Computed values

CsIBr6 (R-3m), on the lattice of CsICl6; hybrid DFT (HSE06); calculated minimum direct band gap: 1.619 eV
GaAl6P4As3 (R3m), +1% biaxial strain in the (11-20) plane; DFT-PBEsol; calculated minimum direct band gap: 1.451 eV
Ca4GeTe5 (I4/mmm); optB88-vdW; calculated minimum direct band gap: 0.993 eV
Ag2CdHfSe2Te2 (Fmm2); hybrid DFT (HSE06); calculated minimum direct band gap: 1.710 eV
Ga2Te5 (I4/m), -1.2% uniaxial strain along [001]; DFT-PBEsol; calculated minimum direct band gap: 0.772 eV; vs experiment: Ga2Te5 (I4/m): smallest direct gap 1.36 eV (film, optical absorption corrected for scattering)
Sn3PtS7Te (R3m); hybrid DFT (HSE06); calculated minimum direct band gap: 1.085 eV
Si3GeTe4I4 (P1), -1.5% biaxial strain in the (010) plane; rVV10; calculated minimum direct band gap: 0.264 eV
Cd3ZnSe4 (I-42m); HISS; calculated minimum direct band gap: 2.069 eV
TeSe2 (C2/m), -1% uniaxial strain along [001]; r²SCANh; calculated minimum direct band gap: 1.269 eV
Pb5S4Se (C2/m); hybrid DFT (HSE06); calculated minimum direct band gap: 0.705 eV
Zr2TiS2Se4 (P-3m1); HSE06+D3(BJ); calculated minimum direct band gap: 0.391 eV
GaAl3N4 (C2/m), -0.5% biaxial strain in the (001) plane; M08-SO; calculated minimum direct band gap: 8.313 eV; vs experiment: Al0.75Ga0.25N (alloy, wurtzite, P63mc): band gap 5.25 eV (film, 300 K, deep-UV photoluminescence)
CdZn5SSe5 (Cm), +1.2% shear strain between [001] and [010]; DD-r²SCANH; calculated minimum direct band gap: 2.812 eV
SnTiO3 (P2_1/m); r²SCAN+rVV10; calculated minimum direct band gap: 2.468 eV
Mg2CdZn2Se5 (R3m), +1.5% biaxial strain in the (0001) plane; GW (G0W0@r²SCAN); calculated minimum direct band gap: 2.426 eV
Rb2AgZrOF5 (I4mm); sX-LDA; calculated minimum direct band gap: 5.425 eV
Zn4STe3 (Amm2); r²SCAN+D3(BJ); calculated minimum direct band gap: 0.965 eV
InAl3As2Sb2 (R3m), at 3 GPa; hybrid DFT (HSE06); calculated minimum direct band gap: 1.284 eV
CdIn2SnN4 (I-42m), on the lattice of CdIn2GeN4; DFT (r2SCAN) (remark: doubtful: the gap is so narrow that the bands may be crossed or inverted); calculated minimum direct band gap: 0.019 eV
Be2Cd2S3Se (P3m1); hybrid DFT (HSE06); calculated minimum direct band gap: 2.037 eV
CaWO4 (I41/a); r²SCANh; calculated minimum direct band gap: 5.413 eV
In3Al4P4As3 (R3m), on the lattice of In3Al4P4Sb3; HSE12; calculated minimum direct band gap: 1.170 eV
Ba3Ti2O7 (Fmm2), -0.75% uniaxial strain along [010]; RS-DDH+SOC; calculated minimum direct band gap: 4.440 eV
MgBeSn2P2As2 (P1), +1% biaxial strain in the (001) plane; revTPSS; calculated minimum direct band gap: 0.944 eV